DFT results

Crystal  Symmetry  System  Functional  Remark  Volume [Å³ per atom]  expt.
rhombohedral BVSi2  R3m  -  PBEsol  -  12.2  -
tetragonal Hf5Nb3C8  P4/mmm  -0.75% (100) biaxial strain  PET-MAD-S 1.6 (machine-learned potential)  -  11.9  -
Ba2GaTaO6  P4/mmm  +1.2% biaxial strain in the (100) plane  PBE+rVV10L  -  13.8  -
hexagonal SnSi5  P-6m2  -  MACE-MPA-0 (machine-learned potential)  -  22.8  -
K6InAuS4  R-3  -  PBEsol  -  33.1  -
trigonal HfTa2C3  P-3m1  -1.2% (0001) biaxial strain  PBE  -  11.5  -
Ti2SSe2Te  P3m1  -  rev-vdW-DF2  -  22.6  -
tetragonal Cu2Cd2N  P4/mmm  1.5 GPa  AM05  -  14.6  -
NaEuCd2  P4/mmm  -  PBE  -  28.6  -
TaVO5  I4mm  -  PW91  -  17.2  TaVO5 (Pnma): volume 16.19 Å³/atom (diffraction)
orthorhombic CoMnFeS4  Imma  -  PBE  not the ground state  15.3  -
trigonal MnFeTe2  P-3m1  +1% [0001] uniaxial strain  CHGNet 0.3.0 (machine-learned potential)  -  19.8  -
LiNbO3  P21/c  +1% uniaxial strain along [010]  PET-OMat-S (machine-learned potential)  -  12.6  unstrained LiNbO3 (R3c): volume 10.55 Å³/atom (diffraction)
GaAlO3  P21  +0.75% uniaxial strain along [100]  PBEsol  -  13.9  -
orthorhombic ZrVMn  Imma  +0.75% [010] uniaxial strain  PBE  -  15.5  -
trigonal lanthanum yttriate  P3m1  +2.25% (10-10) biaxial strain  WC  -  15.0  -
CaCu5-type SrCu5  -  -  PBEsol  -  15.4  volume 16.21 Å³/atom (diffraction)
orthorhombic PbPt3S4  Pmmm  -  LDA  -  20.4  -
rhombohedral AlIn3NSb3  R3m  +2.4% (0001) biaxial strain  PBEsol  -  27.8  -
Cd3S2Se  I-4m2  -  PBEsol  -  25.9  -
SnZnO2  P3m1  at 10 GPa  revPBE  -  14.1  -
TiPb2S6  P-3m1  -  PBE+D3(BJ)  -  22.0  -
trigonal In3PAs2  P3m1  -  PBEsol  -  27.3  -
Li4SnSiP4  Amm2  -  MACE-MPA-0 (machine-learned potential)  doubtful: it relaxed to a cell whose proportions differ from the given one's by over 8%  18.3  -
monoclinic YSc4InN6  C2/m  +2.4% (001) biaxial strain  PBEsol  -  12.4  -
orthorhombic LaY3N4  Cmmm  -1% (001) biaxial strain  PET-OMAD-S (machine-learned potential)  -  15.1  -
cubic MnFe2Si  Fm-3m  -  MACE-MPA-0 (machine-learned potential)  -  10.9  volume 10.92 Å³/atom (diffraction)
cubic silicon(IV) oxide  P213  -1.2% [110] uniaxial strain  PET-OMat-S+D3(BJ) (machine-learned potential)  -  14.2  unstrained SiO2 (P213): volume 15.29 Å³/atom (diffraction)
monoclinic Ni2Cu5  C2/m  +2.4% (001) biaxial strain  PBEsol  -  11.2  -
orthorhombic TiRuO4  Cmmm  -  PBEsol  -  10.4  -
trigonal Fe2Co7Ni  P3m1  -  EAM (force field)  -  11.2  -
monoclinic Y3Sc2InN6  Cm  -2.25% (010) biaxial strain  PET-OMat-S (machine-learned potential)  -  13.0  -